DFT results

Q: What does PBE+D3(BJ) give for 1T-HfSe2 (space group P-3m1) (+0.75% shear strain between [11-20] and [0001])?
A: The calculated minimum direct band gap is 1.374 eV.
In the lab, unstrained HfSe2 (1T, P-3m1) shows a smallest direct gap of 2.02 eV (reflectivity).

Q: What does GW (G₀W₀@PBE) give for CuPt-ordered GaAlAs2 (space group R3m) (at 0.5 GPa)?
A: The calculated bandgap energy is 1.53 eV.

Q: What does DFT (PBEsol) give for Sn2S3Se (space group Ima2, #46)?
A: The calculated minimum direct band gap is 0.701 eV.

Task: estimate the rev-vdW-DF2 result for a sheet of GeSe.
Answer: conduction band minimum below the vacuum level 3.49 eV

Task: estimate the DFT (PBEsol) result for IrCu (space group P-6m2) (-0.75% uniaxial strain along [1-100]).
Answer: average Poisson strain 0.243 %

Task: estimate the DFT (PBE) result for Hg4S3Se (space group R-3m, #166) (under 1.5 GPa).
Answer: average volume per atom 21.9 Å^3/atom

Q: What does PET-OMat-S (machine-learned potential) give for TiP-type ZrAs (space group P63/mmc)?
A: The VRH shear modulus G is 62.60 GPa, the Young's modulus E in the Hill approximation is 158.9 GPa, the elastic stiffness c11 is 165.5 GPa, the elastic stiffness c12 is 75.82 GPa, the elastic stiffness c13 is 91.92 GPa and the elastic stiffness c33 is 187.6 GPa.

Task: estimate the DFT-LDA result for Zr2TiO6 (space group Immm, #71) (under 2.5 GPa).
Answer: unit-cell parameter a 3.506 angstrom, b lattice parameter 4.930 angstrom, c lattice constant 10.39 angstrom, ρ 6.036 g cm⁻³, average distance from each atom to its closest neighbor 2.093 angstrom and shortest Ti nearest-neighbour distance 2.067 angstrom

Q: What does DFT (PBE) give for Fe6GeSi (space group P4/mmm) (+1% biaxial strain in the (001) plane)?
A: The unit-cell parameter a is 3.654 angstrom, the c lattice constant is 7.108 angstrom, the ρ is 7.626 g cm⁻³, the average distance from each atom to its closest neighbor is 2.536 angstrom, the shortest Fe nearest-neighbour distance is 2.523 angstrom and the longest center-to-vertex distance in the Fe coordination polyhedron is 2.584 angstrom.

Q: What does DFT (PBE) give for HfSiC2 (space group P3m1, #156)?
A: The unit-cell parameter a is 3.332 angstrom, the c lattice constant is 11.03 angstrom, the ρ is 7.219 g cm⁻³ and the average distance from each atom to its closest neighbor is 1.984 angstrom.

Task: estimate the LAK result for TiHfSr2O6 (space group Pmm2, #25) (remark: doubtful).
Answer: reciprocal of the direction-averaged inverse hole effective mass 1.408 m0

Q: What does PET-OMat-S (machine-learned potential) give for Hf2ZrSnO8 (space group P1) (+0.8% uniaxial strain along [001])?
A: The strain-induced change in total energy is 0.489 meV atom⁻¹ and the uniaxial tensile stress (negative in compression) is 1.626 GPa.

Q: What does MACE-MPA-0 (machine-learned potential) give for GeTe2O6 (space group P21/c)?
A: The heat of formation is -1.41 eV per atom.

Task: estimate the r2SCAN meta-GGA result for silicon dioxide (space group P6222, #180) (+1% strain applied along the [1-100] axis).
Answer: conduction-band effective mass 0.52 m0
In experiments on SiO2 (amorphous), the electron mass is 0.5 m_e (film, tunnelling effective mass, thermally grown thin oxide, Fowler-Nordheim tunnelling).

Task: estimate the MACE-MPA-0 (machine-learned potential) result for ReY2O5 (space group P4/n, #85).
Answer: heat of formation -2.95 eV per atom

Q: What does DFT (PBEsol) give for AlTi4N3 (space group P63/mmc, #194) (-3% strain applied along the [0001] axis)?
A: The average volume per atom is 10.9 Å^3/atom.
Experimentally, unstrained AlTi4N3 (P63/mmc) has a volume of 11.33 Å³/atom (diffraction).

Task: estimate the PET-OMat-S (machine-learned potential) result for 15R-silicon carbide (space group R3m, #160) (+1.5% equibiaxial strain in (0001), other strain components zero).
Answer: strain-induced change in total energy 8.224 meV atom⁻¹ and half-trace of the in-plane stress tensor (compression negative) 8.089 GPa

Q: What does HSE06 hybrid DFT give for a nanosheet of stannic oxide (uniaxial strain of +2% in the sheet plane, transverse to the shortest primitive vector, no Poisson relaxation)?
A: The conduction band minimum below the vacuum level is 5.26 eV.

Q: What does DFT (PBE) give for TaNb2TiSi4 (space group Pmm2, #25)?
A: The average volume per atom is 15.7 Å^3/atom.

Q: What does HSE06 hybrid DFT give for VNb2WO8 (space group Pm, #6) (+3% strain applied along the [100] axis)?
A: The magnetization M is 0.22 μB per atom.

Q: What does r2SCAN meta-GGA give for SnSi3O8 (space group C2/m, #12) (ε_biax = -2% in the (010) plane)?
A: The reciprocal of the direction-averaged inverse hole effective mass is 1.286 m0, the strain-induced change in total energy is 12.04 meV atom⁻¹ and the half-trace of the in-plane stress tensor (compression negative) is -10.93 GPa.

Task: estimate the r2SCAN meta-GGA result for nickel titanium oxide (space group R3c, #161) (remark: doubtful).
Answer: reciprocal of the direction-averaged inverse hole effective mass 4.015 m0

Q: What does PET-OMat-S (machine-learned potential) give for Au3K3Sb2 (space group R-3m, #166) (+0.75% strain applied along the [0001] axis) (remark: without LO-TO splitting)?
A: The highest-frequency Γ mode without LO–TO splitting is 180 cm-1.

Q: What does mBJ give for GeSiO4 (space group Cmmm, #65) (+2% equibiaxial strain in (100), other strain components zero)?
A: The calculated minimum direct band gap is 4.173 eV.